Simulation summary

We ran DFT (r2SCAN) on CuFeO(AsO4) in Pnma and found that its bulk modulus K is 131 GPa.

When Ti2VN3 in P2/c, monoclinic is calculated with DFT (r2SCAN), the bulk modulus K is 277 GPa.

We ran DFT (r2SCAN) on Ca3Fe3As5P in P-1 and found that its bulk modulus K is 62 GPa.

We ran DFT (r2SCAN) on MnAg2Au2 in C2/m and found that its bulk modulus K is 119 GPa.

When TiMnCo4Ge2 in Amm2, orthorhombic is calculated with DFT (r2SCAN), the bulk modulus K is 190 GPa.

When Hf2Zr2Mn3 in P6/mmm is calculated with DFT (r2SCAN), the bulk modulus K is 93 GPa.

In the lab, FePO4 (P3121) shows a bulk modulus of 24.2 GPa (high-pressure neutron powder diffraction). We ran DFT (r2SCAN) on iron(III) phosphate (FePO4) in C222_1, orthorhombic and found that its bulk modulus K is 9 GPa.

We ran DFT (r2SCAN) on Li2BON in Pmmn, orthorhombic and found that its bulk modulus K is 92 GPa.

When V(OH)2 in P-3m1 is calculated with r2SCAN+U, the bulk modulus K is 55 GPa.

When LuCuGe in P6_3mc, hexagonal (spin-unpolarized) is calculated with r2SCAN+rVV10, the bulk modulus K is 109 GPa.

We ran DFT (r2SCAN) on Bi3RhZrIr3O14 in C2, monoclinic and found that its bulk modulus K is 174 GPa.

When Ag3Fe3Al2O3F12 in R32, rhombohedral is calculated with DFT (r2SCAN), the bulk modulus K is 86 GPa.

We ran DFT (r2SCAN) on Co3Te4 in Fd-3m, cubic and found that its bulk modulus K is 63 GPa.

We ran r2SCAN+rVV10 on ordered AlGe0.75Si0.25Se in Pm, monoclinic and found that its bulk modulus K is 38 GPa.

When FeN (P63/mmc) is measured, the bulk modulus is 185 GPa (single crystal, single-crystal synchrotron XRD in a diamond anvil cell). We ran DFT (r2SCAN) on iron mononitride (FeN) in P6_3mc, hexagonal and found that its bulk modulus K is 167 GPa.

We ran DFT (r2SCAN) on ScFe3C in Pm-3m and found that its bulk modulus K is 110 GPa.